Computed values

r2SCANh gives LiSr2InB4O10 (space group P2_1/c, #14) (remark: without LO-TO splitting) a highest Γ-point phonon frequency of 1447 1/cm.
HSEsol predicts that zinc beryllium selenide (ZnBeSe2) (space group I-42d, #122) (remark: without LO-TO splitting) has a highest Γ-point phonon frequency of 535 1/cm.
r2SCAN+rVV10 gives K4GeSe4 (space group Pnma, #62) (remark: without LO-TO splitting) a highest Γ-point phonon frequency of 279 1/cm.
HSEsol predicts that tin niobium oxide (SnNbO4) (space group Cm, #8) (remark: without LO-TO splitting) has a highest Γ-point phonon frequency of 849 1/cm.
r2SCAN meta-GGA gives sodium copper oxide (Na3CuO2) (space group P4_2/mnm, #136) (remark: without LO-TO splitting) a highest Γ-point phonon frequency of 690 1/cm.
r2SCAN+U predicts that Mg3FeO4 (space group C2/m) (remark: without LO-TO splitting) has a highest Γ-point phonon frequency of 670 1/cm.
r2SCAN+U gives dicalcium cuprate (space group Immm, #71) (remark: without LO-TO splitting) a highest Γ-point phonon frequency of 675 1/cm. In the lab, Ca2CuO3 (Immm) shows a highest zone-centre phonon of 670 cm⁻¹ (powder, FTIR transmission).
r2SCAN+U predicts that NaNi4(CO3)3(OH)3·3H2O (space group P6_3, #173) (remark: without LO-TO splitting) has a highest Γ-point phonon frequency of 3732 1/cm.
r2SCAN+rVV10 gives Na2Zr(OH)6 (space group R3, #146) (remark: without LO-TO splitting) a highest Γ-point phonon frequency of 3721 1/cm.
r2SCAN meta-GGA predicts that Zn2GeSiN4 (space group P21) (remark: without LO-TO splitting) has a highest Γ-point phonon frequency of 899 1/cm.
r2SCAN+rVV10 gives lanthanum indium telluride (La3InTe6) (space group P-1, #2) (remark: without LO-TO splitting) a highest Γ-point phonon frequency of 182 1/cm.
r2SCAN meta-GGA gives magnesium mercury selenide (Mg3Hg2Se5) (space group I-4m2, #119) (remark: without LO-TO splitting) a highest Γ-point phonon frequency of 316 1/cm.